Task: estimate the PBEsol result for Mo6Cu7 (space group R-3m) (+1% equibiaxial strain in (0001)).
Answer: near-Fermi-level density of states (DOS, window half-width ≈ 0.4 eV) 0.825 states/eV per atom, elastic strain energy 3.020 meV per atom and average in-plane stress (σxx + σyy)/2 (tensile > 0) 3.980 GPa

Task: estimate the PBEsol result for HfSnO2 (space group P321).
Answer: ρ 8.643 g/cm3, mean nearest-neighbour distance 2.091 Å, unit-cell parameter a 5.373 Å, length of lattice vector c 7.590 Å and average first-shell bond length around the Sn site 2.547 Å

Q: What does PBEsol give for Mg3PAs (space group Cmme) (+1.2% uniaxial strain along [001])?
A: The unit-cell parameter a is 8.444 Å, the b is 8.678 Å, the length of lattice vector c is 6.142 Å, the ρ is 2.639 g/cm3, the mean nearest-neighbour distance is 2.610 Å and the minimum distance from Mg to its nearest neighbors is 2.588 Å.

Q: What does MACE-MPA-0 (machine-learned potential) give for Ca2OsGaO6 (space group Fm-3m) (remark: not the ground state)?
A: The lowest ω_opt(Γ) (< 0 if imaginary) is -221.6 cm⁻¹.

Q: What does PBEsol give for Ba2CaAs2 (space group Cmc2_1) (+3.6% (001) biaxial strain, out-of-plane dimension fixed)?
A: The harmonic average of the effective mass of holes over crystal directions is 0.681 m0 and the average in-plane stress (σxx + σyy)/2 (tensile > 0) is 2.471 GPa.

Task: estimate the GFN1-xTB (tight binding) result for ordered W0.5Mo0.5S1.5Se0.5 (space group P3m1) (+1% equibiaxial strain in (0001)).
Answer: theoretical direct band gap 0.807 eV

Q: What does PBEsol give for a two-dimensional (2D) nanosheet of carbon (εyy = +2.25%, other strain components zero, y in-plane and ⊥ shortest lattice vector)?
A: The elastic strain energy is 13.63 meV per atom and the uniaxial stress (tension positive) is 7.600 N/m.

Q: What does PBE give for CdAgCu2 (space group P4/mmm) (remark: doubtful: it relaxed to a cell whose proportions differ from the given one's by over 8%)?
A: The theoretical VBM–CBM gap is 0.0 eV.

Q: What does LDA give for Sc2AlGa2N5 (space group R3m)?
A: The theoretical direct band gap is 2.135 eV.

Task: estimate the PBE result for Ni2PCl (space group P-4m2) (+1.6% equibiaxial strain in (110)).
Answer: unit-cell parameter a 3.092 Å, length of lattice vector c 6.694 Å, ρ 4.774 g/cm3, mean nearest-neighbour distance 2.224 Å, minimum distance from P to its nearest neighbors 2.167 Å and maximum first-shell bond length around phosphorus 2.167 Å

Q: What does SevenNet-l3i5 (machine-learned potential) give for Zr3Al3C5 (space group P6_3/mmc) (+3% strain applied along the [0001] axis)?
A: The volume is 13 A^3/atom.

Q: What does GW (G₀W₀@LDA) give for KZrPBr2 (space group P-6m2)?
A: The theoretical direct band gap is 1.946 eV.

Q: What does HSE06@PBE give for a sheet of Sn2SO (remark: doubtful)?
A: The electron affinity (EA) is 3.4 eV.

Task: estimate the PBE result for Co2Ni3Si10 (space group C2/m) (+1% biaxial strain in the (001) plane).
Answer: maximum first-shell bond length around nickel 2.387 Å and strain along the (001) plane normal -0.894 %

Q: What does PBEsol give for Cd4SiS6 (space group Cc) (applied [010]–[001] shear of +3%)?
A: The CBM effective mass is 0.18 m0.

Experiment gives LiMgAuSn (F-43m) a volume of 16.89 Å³/atom (diffraction).
Task: estimate the r²SCAN result for LiMgAuSn (space group F-43m).
Answer: volume 18 A^3/atom

Task: estimate the LDA result for AlInSb2 (space group P-4m2) (-0.75% uniaxial strain along [001]).
Answer: volume 31 A^3/atom

Task: estimate the PBE+D3 result for a sheet of Al2BN3 (+2% biaxial strain in its plane).
Answer: lowest ω_opt(Γ) (< 0 if imaginary) 217.8 cm⁻¹

Q: What does r²SCAN give for Sc3YN (space group Pm-3m) (lattice parameters set to Sc3InN values)?
A: The theoretical VBM–CBM gap is 0.0 eV.

Task: estimate the LDA result for ordered AlAs0.5Sb0.5 (space group R3m) (+0.8% equibiaxial strain in (10-10)) (remark: without LO-TO splitting).
Answer: top zone-centre optical mode 357 cm⁻¹

Task: estimate the PBE+U result for Cd2NiTa2O8 (space group C2/c).
Answer: magnetization M 0.2 Bohr magnetons per atom

Q: What does r²SCAN give for AlSiGeTaO8 (space group I-4m2) (+0.5% equibiaxial strain in (001))?
A: The volume is 10 A^3/atom.

Task: estimate the Stillinger-Weber (force field) result for Cd3S2Se (space group P3m1) (remark: without LO-TO splitting).
Answer: top zone-centre optical mode 372 cm⁻¹

Experimentally, Mg0.4Zn0.6O (alloy, wurtzite, P63mc) has an optical gap of 4.35 eV (film, 298 K, direct-gap plot, excitonic edge, barrier layer, optical transmittance).
Task: estimate the PBEsol result for ordered Mg0.4Zn0.6O (space group Cm) (+2.4% (001) biaxial strain, out-of-plane dimension fixed).
Answer: theoretical VBM–CBM gap 1.4 eV